Task: estimate the r2SCAN result for trigonal Cd6SeSTe4 [P3] (+2.4% strain along [1-100], no Poisson relaxation).
Answer: hole mass (harmonic mean over directions) 0.260 m_e, energy relative to the unstrained cell 3.166 meV/atom and uniaxial stress, positive in tension 1.481 GPa

Q: What does PBE+D3(BJ) give for orthorhombic ordered NbW0.5Mo0.5S4 [Pmm2] (remark: without LO-TO splitting)?
A: The highest zone-center phonon frequency is 421 cm-1.

Q: What does PET-OMAD-S+D3(BJ) (machine-learned potential) give for rhombohedral Sn3SSe5 [R3] ((0001)-plane biaxial strain: +0.75%)?
A: The energy relative to the unstrained cell is 0.755 meV/atom and the mean in-plane stress, positive in tension is 0.699 GPa.

Task: estimate the r2SCAN result for cubic indium antimonide [Fm-3m] (lattice fixed to that of InAs).
Answer: bulk modulus 138 GPa
Experiment gives unstrained InSb (F-43m) a bulk modulus of 46.5 GPa (300 K, from single-crystal elastic constants).

Q: What does revPBE+D3(BJ) give for monoclinic ordered Ga0.5Al0.5As [Cm] (uniaxial strain ε = -0.75% along [100])?
A: The computed band gap is 1.32 eV.

Task: estimate the PBE result for MgZn2O3 [P3m1] (+2.25% biaxial strain in the (0001) plane).
Answer: volume 12.6 Å³/atom

Q: What does PBEsol give for a sheet of WMoSe4 (+1% biaxial strain in its plane) (remark: doubtful)?
A: The mean electron effective mass is 0.42 m_e.

Task: estimate the PET-OMAD-S (machine-learned potential) result for 2H-copper indium oxide.
Answer: volume 13.7 Å³/atom
In the lab, CuInO2 (R-3m) shows a volume of 13.60 Å³/atom (diffraction).

Q: What does SevenNet-l3i5 (machine-learned potential) give for cubic KSbP2 [Fd-3m]?
A: The lowest optical phonon at the zone centre (negative if imaginary) is -131.5 cm⁻¹.

Q: What does MACE-MPA-0 (machine-learned potential) give for monoclinic In4GaAlAs6 [Cm] (at 1 GPa)?
A: The volume is 27.1 Å³/atom.

Task: estimate the PBE result for trigonal MgZn5O6 [P31m].
Answer: hole mass (harmonic mean over directions) 0.589 m_e

Q: What does PBE give for monoclinic ordered Zr0.25Ti0.75Si0.75Ge0.25 [Pm] (biaxially strained by -2.25% in the (001) plane, cell otherwise fixed)?
A: The density of states within about 0.2 eV of the Fermi level is 0.299 states/eV per atom, the energy relative to the unstrained cell is 18.30 meV/atom and the mean in-plane stress, positive in tension is -8.412 GPa.